First-principles data

Crystal & Symmetry & Theory & Remark & Formation energy [eV/atom] & experiment \\
\hline
orthorhombic Nb$_8$Al & Fmmm, No. 69 & SevenNet-l3i5 (machine-learned potential) & - & -0.03 & - \\
trigonal Ta$_3$Zr$_2$CN$_4$ & P3m1, No. 156 & SCAN & doubtful: it includes the strain energy of another functional's geometry & -1.15 & - \\
Mg2Zn2S3Se & Cmm2 & DFT (LDA) & - & -1.12 & - \\
KSO4 & P-1 & MACE-MPA-0 (machine-learned potential) & doubtful: it relaxed to a cell whose proportions differ from the given one's by over 8% & -1.66 & formation enthalpy -458.3 kcal/mol for K2S2O8 (triclinic) \\
BaSi2 & P63/mmc & DFT-HSE06 & doubtful: it includes the strain energy of another functional's geometry & -0.38 & BaSi2 (Pnma): formation enthalpy -140 kJ/mol (powder, Knudsen effusion vapour pressures) \\
triclinic TiTeSe$_2$S$_2$ & P-1, No. 2 & rev-vdW-DF2 & doubtful: it includes the strain energy of another functional's geometry & -0.63 & - \\
trigonal BTeF & P3m1, No. 156 & PET-MAD-S 1.6+D3(BJ) (machine-learned potential) & - & -1.15 & - \\
Sc3PdN & I4/mcm & DFT-HSE06 & doubtful: it includes the strain energy of another functional's geometry & -1.27 & - \\
cubic Ba$_2$TiPdO$_6$ & Fm-3m, No. 225 & DFT-PBEsol & - & -2.40 & - \\
monoclinic ordered Na$_{1.5}$Li$_{0.5}$BeS$_2$ & Cm, No. 8 & optB88-vdW & doubtful: it includes the strain energy of another functional's geometry & -1.30 & - \\
Ca2Ga3 & Immm & DFT-PBEsol & - & -0.45 & - \\
tetragonal TaRh & P4/mmm, No. 123 & DFT-r2SCAN & - & -0.49 & - \\
tetragonal Mg$_2$Hf$_2$Zr & I4/mmm, No. 139 & DFT-HSE06 & - & 0.04 & - \\
InSb2 & P-3m1 & DFT-HSE06 & - & 0.05 & - \\
monoclinic indium orthotantalate (InTaO$_4$) & C2/m, No. 12 & vdW-DF & doubtful: it includes the strain energy of another functional's geometry & -2.45 & - \\
tetragonal SnSi$_5$C$_6$ & P-4m2, No. 115 & PET-OMat-S (machine-learned potential) & - & -0.03 & - \\